Nb2VAu9 (P-3m1, trigonal) by HSEsol (remark: doubtful: the cell and its end members may not have kept one structure) => energy relative to the composition-weighted average of VAu3 and NbAu3 in their Pm-3m forms -63.63 meV/atom
Cu2Si (P-62m) by MACE-MPA-0 (machine-learned potential) => Hill shear modulus 31.97 GPa, modulus of elasticity (Hill average) 88.24 GPa, elastic constant C11 188.3 GPa, elastic constant C12 116.8 GPa, elastic constant C13 80.49 GPa, elastic constant C33 177.5 GPa
BaPb2O3 (C2/c, monoclinic) by r2SCAN meta-GGA => direction-averaged hole mass mh (harmonic mean) 0.675 m₀, maximum phonon frequency at Γ (simulation cell) 528.1 cm^-1
Pb3Se4 (Pbam, orthorhombic) by r2SCAN meta-GGA => cell volume per atom 30.6 Å³/atom
PdGeS4 (P2/m, monoclinic), at 4 GPa by optPBE-vdW => cell volume per atom 18.6 Å³/atom
Mg2Zn5S5Te2 (R3m, rhombohedral) by DFT (PBEsol) (remark: doubtful: the gap is so narrow that the bands may be inverted) => CBM effective mass 0.15 m₀
Li2CdGeSe2Te2 (Fmm2), +2% biaxial strain in the (010) plane by PBEsol+D3 => computed Eg (direct) 0.487 eV
BeHgGe2As4 (I-42m, tetragonal) by DFT (PBEsol) => lowest optical phonon frequency at Γ (imaginary shown as negative) 48.47 cm^-1
ZrNbAl4 (P6/mmm, hexagonal) by vdW-DF-cx => ΔHf -0.29 eV/atom
K2AsF5 (I4mm) by r2SCAN meta-GGA => lowest optical phonon frequency at Γ (imaginary shown as negative) 65.10 cm^-1
PtPd6Cu (Fm-3m, cubic) by HSE06 hybrid DFT => density of states within about 0.2 eV of the Fermi energy 1.184 states/eV per atom
Pt5AgSi (P4/mmm, tetragonal) by r2SCAN meta-GGA => resistivity ρ at 300 K 13.4 μΩ cm
TaMoCo6 (P4/mmm) by r2SCAN meta-GGA => density of states within about 0.2 eV of the Fermi energy 0.842 states/eV per atom
antifluorite rubidium selenide by WC => cell volume per atom 41.9 Å³/atom; vs expt.: volume = 42.97 Å³/atom (diffraction)
Au2CuZn4 (R-3m, rhombohedral) by r²SCAN+SOC => density of states within about 0.2 eV of the Fermi energy 0.264 states/eV per atom
CuAgS2C2O6F6 (R3, rhombohedral) by PBEsol+D3 => CBM effective mass 1.10 m₀